Calculated properties

crystal	symmetry	case	functional	computed electronic band gap [eV]	measured
Lu3InGaN5	R3m	on the lattice of Sc3InGaN5	PBE	0.86	-
trigonal Al<sub>5</sub>InN<sub>6</sub>	P3m1	-	HSE06@PBE	2.62	-
rhombohedral Al<sub>2</sub>BIn<sub>2</sub>N<sub>5</sub>	R3m	-	PBE	0.72	-
orthorhombic CuMn<sub>6</sub>Pt<sub>5</sub>	Pmmm	(010) biaxial strain, ε = -2.4%	PBE	0.00	-
rhombohedral Br<sub>2</sub>HgP<sub>2</sub>Y<sub>2</sub>	R3m	-	r2SCAN	0.00	-
cubic sodium	Im-3m	under an applied pressure of 4 GPa	PW91	0.00	Na (bcc, Im-3m) at ambient pressure: band gap 0 eV (a metal, no gap)
trigonal As<sub>3</sub>GaIn<sub>2</sub>	P3m1	-	SCAN	0.00	-
GeSe	-	sheet	HSEsol	1.21	-
monoclinic Ag<sub>3</sub>Cu<sub>5</sub>O<sub>4</sub>	C2	-	PBEsol+U+D3(BJ)	0.35	-
GeO<sub>2</sub>Pb	-	freestanding sheet	WC	2.33	-
KBr	Fm-3m	on the lattice of KCl	WC	4.73	unstrained KBr (rock salt, Fm-3m): band gap 7.4 eV (mostly low-temperature values)
orthorhombic Ag<sub>2</sub>SrTe<sub>4</sub>Zr	Cmm2	-	PBE	1.05	-
monoclinic CuGeMg<sub>2</sub>O<sub>4</sub>	Cm	-	PBEsol	0.00	-
hexagonal B<sub>2</sub>NP	P-6m2	-	HSE06	0.82	-
ZnHgSeTe	R3m	-3% biaxial strain in the (10-10) plane	PBEsol	0.00	-
Re3S4Cl	P-1	-1.5% biaxial strain in the (001) plane	PBE+D3(BJ)	1.11	-
rhombohedral C<sub>2</sub>CrTi	R-3m	(11-20) biaxial strain, ε = -0.8%	LDA	0.00	-
wurtzite gallium antimonide	-	under an applied pressure of 1 GPa	r2SCAN	0.45	GaSb (P63mc): band gap 0.84 eV (nanostructure, monochromated valence EELS onset)
hexagonal Ga<sub>3</sub>N<sub>2</sub>P	P6<sub>3</sub>mc	-	HSEsol	0.00	-
In2GaPSb2	I-4m2	-	PBE0	1.01	-
SbFeO3	R3c	no spin	PBEsol	0.00	-
orthorhombic AlGaN<sub>4</sub>Y<sub>2</sub>	Imma	46% unlike-species pairs, Imma ordering	TPSS	0.79	-
AlSbSe<sub>2</sub>Te	-	freestanding sheet	r2SCAN	0.98	-
bismuth(III) selenide	-	freestanding sheet	HSE06	1.43	-
tetragonal BaCaHf<sub>2</sub>O<sub>6</sub>	P4/mmm	constrained to the BaPbHf<sub>2</sub>O<sub>6</sub> lattice	HSE06@PBE	5.37	-
orthorhombic dicobalt germanide	Pnma	(010) biaxial strain, ε = -1%	vdW-DF2	0.00	unstrained Co2Ge (hexagonal, P63/mmc): band gap 0 eV (metallic, no gap)
NbVN2	Pmma	+0.5% biaxial strain in the (010) plane	PBE	0.00	-
Ba2ZnGe2O7	P-421m	-	PBE0@PBE	5.90	-
Ga2Al2Se3S	P3m1	at 6 GPa	HSE06@PBE	1.24	-
MgZnSe2	R3m	-	PBE0@PBE	3.34	-
SnSi5C6	P3m1	-1.5% uniaxial strain along [0001]	r²SCAN+D3(BJ)-ATM	1.09	-
rutile (titanium dioxide)	-	(001) biaxial strain, ε = -1%	LDA	1.79	unstrained TiO2 (rutile, P42/mnm): band gap 3.06 eV (298 K)